Calculated properties

Calculations on Mg4NAsCl2 (space group I-4m2) with HSE06@PBE yield a calculated energy band gap of 2.17 eV.

With DFT (PBE), we obtain for titanium monosilicide (space group Cmmm) ((010) plane strained biaxially by -0.5%) a DOS within ~0.2 eV of EF of 0.552 states/eV per atom, a Fermi velocity averaged over the Fermi surface of 4.361 10⁵ m/s, an energy relative to the unstrained structure of 0.490 meV atom⁻¹ and a mean in-plane stress σ∥ (positive = tensile) of -1.059 GPa.

Calculations on Li2HN (space group R3m) with DFT-LDA (remark: doubtful: it includes the strain energy of another functional's geometry) yield a heat of formation of -0.63 eV per atom. In the lab, Li2HN (cubic) shows a formation enthalpy of -221 kJ/mol (298 K).

With DFT (PBE), we obtain for the Lu-Mn-Fe-Pb compound Lu12MnFe2Pb2 (space group I4/mmm) a largest on-site spin moment of 0.040 μ_B.

With DFT (PBEsol), we obtain for La2NiZnO6 (lanthanum nickel zinc oxide) (space group R-3) (uniaxially strained by +3% along [0001]) (remark: doubtful) a static dielectric constant of 33.6.

Calculations on MoPtS4 (molybdenum platinum sulfide) (space group P-6m2) with rev-vdW-DF2 yield a V/N of 18.6 Å³ per atom.

With PET-OMAD-S (machine-learned potential), we obtain for TiCu (space group R-3m) a V/N of 13.8 Å³ per atom. Experiment gives TiCu (P4/mmm) a volume of 14.08 Å³/atom (diffraction).

With DFT (PBE), we obtain for Al4NP2As (space group R3m) an elastic stiffness coefficient c44 of 40.45 GPa.

Calculations on the Ag-Bi compound AgBi2 (space group P21/c) (at the lattice parameters of AgSb2) with DFT (PBEsol) yield a mean nearest-neighbor separation of 2.906 angstrom and a mean first-shell distance ⟨R⟩ for the Bi site of 3.102 angstrom.

Calculations on zinc-blende InP (space group F-43m) (-3% uniaxial strain along [110]) with PBE+D3(BJ) yield a V/N of 25.3 Å³ per atom. When unstrained InP (F-43m) is measured, the volume is 25.27 Å³/atom (diffraction).

With DFT (PBE), we obtain for CaMgNH (space group I41md) a static dielectric constant of 92.0.

Calculations on PdNi (space group R-3m) (+1.5% biaxial strain in the (0001) plane, other dimensions held) with DFT (PBEsol) yield a DOS within ~0.2 eV of EF of 1.628 states/eV per atom, a Fermi velocity averaged over the Fermi surface of 2.846 10⁵ m/s, a spin polarization near the Fermi level of -77.06 %, a largest on-site spin moment of 0.795 μ_B and a mean in-plane stress σ∥ (positive = tensile) of 6.566 GPa.

With r2SCAN meta-GGA, we obtain for WTiO4 (space group Cmmm) a DOS within ~0.2 eV of EF of 0.612 states/eV per atom.

Calculations on SnCd2Se2Te (space group P3m1) (at 4.5 GPa) with SevenNet-0 (machine-learned potential) yield a V/N of 24.7 Å³ per atom.

Calculations on AlGaO3 (aluminum gallium oxide) (space group R-3) ((0001) biaxial strain, ε∥ = +3%, ε⊥ = 0) with DFT (PBEsol) yield an orientationally averaged effective hole mass (harmonic average) of 1.549 mₑ and a mean in-plane stress σ∥ (positive = tensile) of 15.43 GPa.

Calculations on Ba2ZrPbO6 (barium zirconium lead oxide) (space group P4/mmm) with DFT (PBEsol) yield an average electron effective mass of 0.20 mₑ.